We ran DFT-PBEsol on a neutral Fe vacancy (site 3 of 3) in Fe3PtNi4 (space group Pmmm) (32-atom cell, from the pure elements) and found that its defect formation energy is 1.79 eV.
When the (100) face of YFe4As2 (space group P42/mnm, no. 136) (10.7 Å slab) is calculated with DFT-r2SCAN, the density of states within about 0.2 eV of the Fermi level is 0.529 states/eV per atom, the spin polarisation near the Fermi level is -44.86 % and the largest spin moment on one atom is 3.047 μB.
We ran DFT-r2SCAN on substitutional Ga on the Ta site (Ga_Ta) in rock-salt tantalum carbide (on 1 of 27 sublattice sites) and found that its density of states within about 0.4 eV of the Fermi level is 0.276 states/eV per atom.
When the (001) surface of Sc5Sb4S (space group I4/mmm) (14.2 Å film) is calculated with DFT-PBEsol, the density of states within about 0.2 eV of the Fermi level is 0.294 states/eV per atom.
We ran DFT-HSE06 on CuGaSi2O6 (space group R3, no. 146) and found that its calculated band gap is 2.36 eV.
We ran AM05 on the (100) face of LaZrSi (space group P4/nmm, no. 129) (8.5 Å slab) (remark: doubtful: it includes the strain energy of another functional's geometry) and found that its surface energy is 1.36 J/m2.
We ran DFT-PBEsol on TaNbC2 (space group P4/mmm, no. 123) and found that its volume is 11.0 Å³/atom.
We ran DFT-r2SCAN on substitutional Li on the Ge site (Li_Ge) in CuAl2-type iron digermanide (on 1 of 16 sublattice sites) and found that its density of states within about 0.4 eV of the Fermi level is 0.404 states/eV per atom, its spin polarisation near the Fermi level is -12.32 %, its net spin moment of the cell is 14.1 μB and its largest spin moment on one atom is 2.167 μB.
When Li4Tl2ICl5 (space group I-42m, no. 121) is calculated with MACE-MPA-0 (machine-learned potential), the volume is 26.5 Å³/atom.
When NbVSb4 (space group Cm, no. 8) is calculated with MACE-MPA-0 (machine-learned potential), the lowest optical phonon at the zone centre (negative if imaginary) is 85.83 cm⁻¹.
When the (11-20) face of BaAgBi (space group P-6m2, no. 187) (7.3 Å slab) is calculated with r²SCAN+SOC (remark: doubtful: it includes the strain energy of another functional's geometry), the surface energy is 0.64 J/m2.
We ran TASK on a sheet of ZrSe2 (space group R-3m) (1 layer) and found that its ionization energy is 6.07 eV. In experiments on ZrSe2 (P-3m1), the ionisation energy is 6.12 eV (single crystal, (001) face, photoemission).
When PtPdAgB (space group R3m, no. 160) is calculated with MGGAC, the calculated band gap is 0.00 eV.
When the (100) face of Ga2BAs2Sb (space group Imm2, no. 44) (7.8 Å slab) is calculated with DFT-PBEsol, the electron affinity is 4.48 eV.
When a neutral In vacancy (V_In) (next to 3 As and 1 P) in In2Ga2PAs3 (space group Pm, no. 6) (periodic cell with 32 atoms) is calculated with r²SCAN+rVV10 (remark: doubtful), the net spin moment of the cell is 0.111 μB and the largest spin moment on one atom is 0.068 μB.
We ran r²SCAN+rVV10 on the (100) face of AgCu2Al (space group Pmmn, no. 59) (4.3 Å slab) and found that its surface energy is 1.43 J/m2.
When ZrPt4HgAu3 (space group Fmm2, no. 42) is calculated with DFT-PBEsol, the density of states within about 0.4 eV of the Fermi level is 0.376 states/eV per atom.
When ScInGaAl2N5 (space group C2221) is calculated with PET-MAD-S 1.6 (machine-learned potential), the volume is 12.3 Å³/atom.
When the (100) surface of V2PtSi2 (space group P4/mbm) (6.2 Å film) is calculated with DFT-HSE06, the work function is 4.04 eV.
When Sr3TaNbO8 (space group R3m, no. 160) is calculated with SevenNet-0 (machine-learned potential) (remark: doubtful: the cell and its end members may not have kept one structure), the energy of mixing from Sr3Ta2O8 and Sr3Nb2O8 in the R-3m structure is -0.059 meV/atom.
When substitutional Cd on the Li site (Cd_Li) in alpha-lithium oxide (with 3.85% cadmium) is calculated with DFT-HSE06, the net spin moment of the cell is 1 μB and the largest spin moment on one atom is 0.147 μB.
When the (10-10) face of Mg4Rh2Ag3 (space group P-3m1, no. 164) (7.7 Å slab) is calculated with mBEEF, the work function is 3.95 eV.
When a two-dimensional crystal of VSCl (space group C2/m, no. 12) (1L) is calculated with DFT-r2SCAN (remark: doubtful: it includes the strain energy of another functional's geometry), the energy of formation is -1.42 eV/atom.
We ran BEEF-vdW on tetragonal silver indium sulfide and found that its shear modulus (Hill average) is 14.03 GPa, its Young's modulus (Hill average) is 38.27 GPa, its elastic constant C11 is 58.14 GPa, its elastic constant C12 is 41.04 GPa, its elastic constant C13 is 41.81 GPa and its elastic constant C33 is 56.92 GPa.
We ran DFT-r2SCAN on the (001) face of CsPO2H2 (space group Pnma, no. 62) (11.9 Å slab) and found that its ionization energy is 5.69 eV.
We ran DFT-HSE06 on substitutional B on the C site (B_C) (6-fold site) in Al8C3N4 (space group R-3m, no. 166) (on 1 of 9 sublattice sites) and found that its density of states within about 0.4 eV of the Fermi level is 0.058 states/eV per atom.
We ran DFT-r2SCAN on the (11-20) surface of BaSrPtGe (space group R3m) (11.0 Å film) and found that its density of states within about 0.2 eV of the Fermi level is 0.793 states/eV per atom.
When a neutral Ga vacancy (V_Ga) (site 1 of 2) in Ga3AlP2As2 (space group Fmm2, no. 42) (32-atom simulation cell, with respect to the elemental phases) is calculated with rMS-RPBEl (remark: doubtful: it includes the strain energy of another functional's geometry), the defect formation energy is 3.89 eV.
When substitutional Ga on the Zn site (Ga_Zn) in Mg2ZnSb2 (space group P3m1, no. 156) (on 1 of 9 sublattice sites) is calculated with DFT-HSE06, the calculated gap between filled and empty levels is 0.000 eV.
When Al4As3P (space group Pm-3m, no. 221) is calculated with DFT-PBEsol, the volume is 17.6 Å³/atom.
When galena (PbS) (space group Fm-3m) is calculated with DFT-r2SCAN, the longitudinal speed of sound in a polycrystal is 3.679 km/s, the transverse speed of sound in a polycrystal is 2.080 km/s and the elastic Debye temperature is 230.6 K. In experiments on it, the longitudinal speed of sound is 3.65 km/s (from the elastic moduli and density), the transverse speed of sound is 1840 m/s (cubic, 298 K) and the Debye temperature is 227 K (cubic, single crystal).
We ran DFT-r2SCAN on Cd2Zn5S5Se2 (space group R3m) and found that its lattice constant a is 3.954 Å and its lattice constant c is 68.39 Å.